Calculated properties

When TlHgKCl6 [P312] is calculated with HSE12s, the calculated energy gap is 3.44 eV.

When CoAu2GeS4 [Pmn2_1] is calculated with HSE06 hybrid DFT (remark: not the ground state), the calculated energy gap is 1.36 eV.

When orthorhombic PdSi (+2.25% uniaxial strain along [010]) is calculated with HSE12s, the calculated energy gap is 0.00 eV. Experiment gives unstrained PdSi (B31, Pnma) a band gap of 0 eV (a metal, no gap).

When Sr4SeTe3 [Cmmm] is calculated with HSE06 hybrid DFT, the calculated energy gap is 2.49 eV.

When PdNb2Te4 [C2/m] is calculated with HISS, the calculated energy gap is 0.00 eV.

We ran HSE06 hybrid DFT on brownmillerite In2Ba2O5 (+1% biaxial strain in the (001) plane) and found that its calculated energy gap is 2.12 eV. As measured, In2Ba2O5 (Ima2) has an optical gap of 2.94 eV (at an unstated temperature, by diffuse reflectance spectroscopy, on a polycrystal).

We ran DFT (PBEsol) on KTaO3 [Fd-3m] and found that its calculated energy gap is 3.38 eV. Measurements on it find a band gap of 4.6 eV (powder).

When SnRb2H5F [I4mm] is calculated with DD-r²SCANH, the calculated energy gap is 4.46 eV.

When VBr3 [C2/m] (spins alternating (100) planes) is calculated with rVV10, the calculated energy gap is 0.00 eV.

When NbTaN [P4/nmm] is calculated with HSE12, the calculated energy gap is 0.00 eV.

We ran HSE06 hybrid DFT on PbAlZn4Y4 [P4/m] (-1.6% biaxial strain in the (100) plane) and found that its calculated energy gap is 0.00 eV.

When Ga3InSb2As2 [R3m] (at 8 GPa) is calculated with DFT (PBEsol), the calculated energy gap is 0.00 eV.

We ran HSE06+D3 on ScInTe3 [Cmc21] (-4.5% uniaxial strain along [100], other dimensions held) and found that its calculated energy gap is 0.92 eV.

We ran DFT-LDA on Bi4Sc5S [I4/mmm] and found that its calculated energy gap is 0.00 eV.

We ran HSE06 hybrid DFT on β-CuCNS [R3m] (-2% biaxial strain in the (10-10) plane) and found that its calculated energy gap is 3.39 eV. In experiments on unstrained CuCNS (beta, hexagonal (rhombohedral), R3m), the band gap is 3.6 eV (powder, UV-visible absorption).

When SrPbGeSe4 [Ama2] (+3.6% shear strain between [100] and [010]) is calculated with MN12-SX, the calculated energy gap is 2.01 eV.

When Ni3CoGe2Si2 [Amm2] is calculated with HSE06 hybrid DFT, the calculated energy gap is 0.00 eV.

We ran r²SCAN50 on AlYSc2N4 [Cmm2] and found that its calculated energy gap is 4.15 eV.

When C10H2F4O2S [P-1] is calculated with DFT-LDA, the calculated energy gap is 2.58 eV.

We ran HSE06 hybrid DFT on Pt2Co9Fe [P3m1] (+2% biaxial strain in the (11-20) plane) and found that its calculated energy gap is 0.00 eV.

We ran HSE06+D3(BJ) on C10H6O6 [C2/c] (at 1.5 GPa) and found that its calculated energy gap is 3.13 eV.

We ran MS2 on rock-salt InP [Fm-3m] (-0.5% biaxial strain in the (001) plane) and found that its calculated energy gap is 0.00 eV. Experiment gives unstrained InP (phase not stated) a band gap of 1.34 eV (ion-implanted).

When Sc2S3 [Fddd] (+1.2% biaxial strain in the (001) plane) is calculated with HSE06 hybrid DFT, the calculated energy gap is 2.01 eV. Measurements on unstrained Sc2S3 (Fddd) find a band gap of 2.78 eV.

When Zn2MgCaSe4 [Amm2] is calculated with HSE06 hybrid DFT, the calculated energy gap is 2.71 eV.